## orthorhombic LaTaO₄ (110) surface, 11.4 Å thick
N12-SX results
CBM depth below vacuum: 1.07 eV

## CaTiO3 (Imma)
r2SCANh results
calculated widest band gap in the vicinity of the Fermi level: 3.491 eV
calculated energy of the lowest unoccupied state relative to the highest occupied state: 3.491 eV
measured: CaTiO3 (Pnma): band gap = 3.4 eV (ceramic, approximate)

## Hf3Zr3CN3 (Cm), Bi substituting for Hf (next to 3 N), 1 in 9
PBEsol results
energy of substitution: 2.20 eV

## BaAgAlH₆ (F4̄3m)
PET-MAD-S 1.6 (machine-learned potential) results
atomic volume: 13.0 Å^3/atom

## BaSrBi (P4/nmm)
r²SCAN results
unit cell dimension a: 5.200 angstrom
cell parameter along the c axis: 9.498 angstrom
D_calc: 5.612 g/cm3
average nearest-neighbor distance ⟨d_NN⟩: 3.598 angstrom
mean bond length at the Sr site for 8-fold coordination: 3.620 angstrom

## Sr₃Cr₂O₈ (C2)
PBEsol results
total magnetic moment per atom: 0.15 Bohr magnetons per atom
measured: Sr3Cr2O8 (monoclinic, orbitally ordered, C2/c): saturation moment per atom = 0.1515 μB (single crystal, in a saturating field, 1.5 K, pulsed high-field magnetisation)

## ZrVO4F (C2/m), Hf substituting for V, 1 in 4
HSE06 results
unit cell dimension a: 9.137 angstrom
lattice parameter b: 6.780 angstrom
cell parameter along the c axis: 6.545 angstrom
average distance from the impurity site to the 4 nearest atoms: 1.932 angstrom
relative variation of the volume per atom: 3.434 %

## Pd₆Sn₂Si (101̄0) surface (P6̄2m), 12.0 Å thick
HSE06 results
remark: doubtful: it includes the strain energy of another functional's geometry
surface energy γ: 1.33 J/m^2